First-principles data

IrRu4Ag in P3m1 / HSE06 hybrid DFT / electronic density of states near the Fermi level (within about 0.2 eV): 0.648 states/eV per atom
KLiMnO₂ in No. 12, ferromagnetic configuration / HISS / calculated bandgap: 3.12 eV
Ba₂La₂O₅ in No. 123 / GGA-PBEsol / ΔH_f: -2.94 eV/atom
LaPtPO in No. 129 / MACE-MPA-0 (machine-learned potential) (remark: doubtful: it relaxed to a cell whose proportions differ from the given one's by over 8%) / volume per atom: 17.8 Å3/atom
NbIrCuAl in P42/mmc / r2SCAN meta-GGA / electronic density of states near the Fermi level (within about 0.2 eV): 0.473 states/eV per atom
spinel ZnTi₂O₄ / PBEsol+DMFT / highest long-lived on-site d-electron moment in the paramagnetic (PM) phase: 0.376 μB / maximum instantaneous local moment of a d shell: 1.347 μB / ratio of the quasiparticle effective mass to the band mass: 1.689
RhCoRu₂Ni₂ in No. 8 / MS-PBEl / net magnetization: 0.48 μ_B/atom
TaW₄Cr₄ in No. 139, 3 GPa / PET-MAD-S 1.6 (machine-learned potential) / volume per atom: 14.0 Å3/atom
HfTa2Fe3 in P4/mmm / WC / net magnetization: 0.32 μ_B/atom
PdO₂F in No. 20, (010) plane strained biaxially by -3% / r2SCAN+SOC / volume per atom: 11.0 Å3/atom
Ga₂Al₄P₃As₃ in No. 6, (001) plane strained biaxially by -1.5% / HSE06@PBE / calculated bandgap: 1.80 eV
Cd2Pd6B in Fm-3m / GGA-PBEsol / crystal density: 10.97 g/cm³ / avg. NN distance r_NN: 2.245 Å / unit cell dimension a: 8.089 Å / mean distance between the cadmium site and the 12 closest atoms: 2.860 Å
alpha-cesium tetraiodocadmate / PET-MAD-S 1.6+D3(BJ) (machine-learned potential) / bulk elastic modulus: 9 GPa
Ru₂HfGe₂ in No. 139 / rVV10 / volume per atom: 17.3 Å3/atom
Ca₁₀N₄SeS₃ in No. 1 / GGA-PBEsol / Voigt–Reuss–Hill shear modulus: 32.91 GPa / Young's modulus (Voigt–Reuss–Hill average): 84.16 GPa / Poisson's ratio (Voigt–Reuss–Hill average): 0.278 / polycrystalline longitudinal sound velocity: 6.120 km/s / transverse sound velocity v_t of the polycrystalline aggregate: 3.392 km/s
MgVO₃ in No. 63, (100) plane strained biaxially by +0.8% / mBJ / largest on-site spin moment: 0.922 μB
VPd5As in P4/mmm / r2SCAN meta-GGA / ΔH_f: -0.37 eV/atom
MgZrCoRh in P-42m / r2SCAN meta-GGA / volume per atom: 15.4 Å3/atom
Hf₂GaN in No. 160 / GGA-PBEsol / electronic density of states near the Fermi level (within about 0.2 eV): 0.349 states/eV per atom / mean magnitude of the group velocity on the Fermi surface: 5.108 10⁵ m/s
scandium(III) sulfide in No. 70, under uniaxial strain of -0.8% in the [001] direction / LC-ωPBE / calculated direct band gap: 6.669 eV [observed: unstrained Sc2S3 (Fddd): band gap = 2.53 eV (powder, diffuse reflection spectroscopy)]
tricobalt phosphide in No. 82 / HSE06 hybrid DFT (remark: doubtful: it includes the strain energy of another functional's geometry) / ΔH_f: -0.26 eV/atom
NaAlSiS₄ in No. 82 / GGA-PBEsol / volume per atom: 23.2 Å3/atom
NiCu5 in Cmmm, at 2.5 GPa / r2SCAN meta-GGA / d_max from Ni to its first coordination shell: 2.506 Å / relative volume change: -1.382 %
Ti₃PdPt₂Si₃ in No. 156 / DFT-LDA (remark: doubtful: the average over energy may be far from the value at the Fermi level itself, and can even change the other way) / electronic density of states near the Fermi level (within about 0.2 eV): 0.635 states/eV per atom
Ga8TeSe4S3 in P3m1, -0.8% biaxial strain in the (0001) plane / HSE06+D3 / calculated bandgap: 1.09 eV
Co₂NiAgAl₄ in No. 25, at the lattice parameters of Co₂NiCuAl₄ / OFR2 / electronic density of states near the Fermi level (within about 0.2 eV): 0.422 states/eV per atom
NiCo6Ge in P-6m2 / HSE06 hybrid DFT / electronic density of states near the Fermi level (within about 0.2 eV): 0.224 states/eV per atom / spin polarisation near the Fermi level: -21.80 % / largest on-site spin moment: 1.999 μB
TiAu₃ in No. 59 / DFT-LDA (remark: doubtful: it includes the strain energy of another functional's geometry) / ΔH_f: -0.36 eV/atom
CoAlY in Pnma / GGA-PBEsol / volume per atom: 17.4 Å3/atom
bismuth monotelluride in No. 194 / r2SCAN meta-GGA / ΔH_f: 0.14 eV/atom [observed: BiTe (P-3m1): formation enthalpy = -34 kJ/mol (298 K, EMF of concentration cells)]
Co2Ni3Pt5Cu6 in P1, P1 order with 41% unlike pairs / r2SCAN meta-GGA / volume per atom: 12.6 Å3/atom
GaAl₂Sb₃ in No. 156 / optPBE-vdW / θ_D from elastic constants: 265.4 K